[MACE-MPA-0 (machine-learned potential)] TaBa2O4 [No. 139], uniaxial strain ε = -0.8% along [001]: atomic volume = 16.8 Å^3/atom
[EAM (force field)] W5Mo4 [No. 12], (001) in-plane biaxial strain of -2%: atomic volume = 15.5 Å^3/atom
[HSE06] CdV2O6 [Amm2]: atomic volume = 17.2 Å^3/atom [expt.: CdV2O6 (C2/m): volume = 12.01 Å³/atom (diffraction)]
[r2SCAN] FeSc3O6 [No. 36], spin polarisation off: atomic volume = 11.0 Å^3/atom
[optPBE-vdW] Pd2ZrMg [No. 194]: atomic volume = 18.3 Å^3/atom
[r2SCAN] Li2ZnSiO4 [C2/m]: atomic volume = 8.3 Å^3/atom
[HSE06] HfGeN2O [No. 9], (001) in-plane biaxial strain of -0.5%: atomic volume = 16.9 Å^3/atom
[r2SCAN] NiAu8 [I4/mmm], -1% uniaxial strain along [100]: atomic volume = 16.8 Å^3/atom
[r2SCAN] Cu5Ag3 [No. 10], (001) in-plane biaxial strain of -1.5%: atomic volume = 13.7 Å^3/atom
[PBEsol] ordered Zr0.5Ti0.5O2 [No. 47], uniaxial strain ε = -2.4% along [010]: atomic volume = 11.4 Å^3/atom
[r2SCAN] W5Ti2 [No. 69], (001) in-plane biaxial strain of -1.5%: atomic volume = 15.7 Å^3/atom
[PBEsol] CoTaSc2 [No. 44], (010) in-plane biaxial strain of +2%: atomic volume = 18.1 Å^3/atom
[B3PW91] MoLi2S4 [No. 227]: atomic volume = 20.5 Å^3/atom
[r2SCAN+D3(BJ)] C3S8 [P-1]: atomic volume = 20.5 Å^3/atom [expt.: volume = 20.98 Å³/atom (diffraction)]
[MACE-MPA-0 (machine-learned potential)] SnGe2Si13 [P-42m]: atomic volume = 21.6 Å^3/atom
[PBEsol] InGa2PAs2 [No. 156]: atomic volume = 23.6 Å^3/atom
[r2SCAN] Ni5HfY4 [No. 123]: atomic volume = 18.4 Å^3/atom
[r2SCAN] AlPdTi [No. 194]: atomic volume = 15.2 Å^3/atom
[PBEsol] HfCdCu2Se4 [No. 42]: atomic volume = 23.8 Å^3/atom
[PBEsol] Hg7Se5Te2 [No. 160], (0001) in-plane biaxial strain of -0.75%: atomic volume = 30.3 Å^3/atom
[r2SCAN+rVV10] double perovskite ZnUBa2O6, (001) in-plane biaxial strain of +3%: atomic volume = 15.1 Å^3/atom
[r2SCAN+D3(BJ)] CH3SiNO [No. 62], at 4 gigapascals: atomic volume = 9.9 Å^3/atom
[HSE06] WGaInO6 [No. 163], uniaxial strain ε = -1.5% along [0001]: atomic volume = 11.3 Å^3/atom
[MACE-MPA-0 (machine-learned potential)] AgMnHf [No. 107] (remark: doubtful: it relaxed to a cell whose proportions differ from the given one's by over 8%): atomic volume = 17.7 Å^3/atom
[PBEsol] MnVSrP2 [No. 119] (remark: doubtful): atomic volume = 17.4 Å^3/atom
[mBEEF] GeSi5 [C222]: atomic volume = 20.3 Å^3/atom
[MACE-MPA-0 (machine-learned potential)] CdRuNi2C [P4/mmm], +4.5% uniaxial strain along [100]: atomic volume = 12.5 Å^3/atom
[PBEsol] InCdZnNaS4 [No. 1], P1 configuration, 80% heteroatomic pairs (remark: doubtful: it relaxed to a cell whose proportions differ from the given one's by over 8%): atomic volume = 23.4 Å^3/atom
[TM] NbSrB4 [No. 191]: atomic volume = 11.0 Å^3/atom
[PET-OMAD-S (machine-learned potential)] Cd4PbSe5 [No. 82]: atomic volume = 30.0 Å^3/atom
[PET-OMAD-S (machine-learned potential)] Hg7S2Te5 [R3m], at 1.5 GPa: atomic volume = 30.9 Å^3/atom
[GAM] B3 beryllium telluride, uniaxial strain ε = +2.4% along [110]: atomic volume = 24.0 Å^3/atom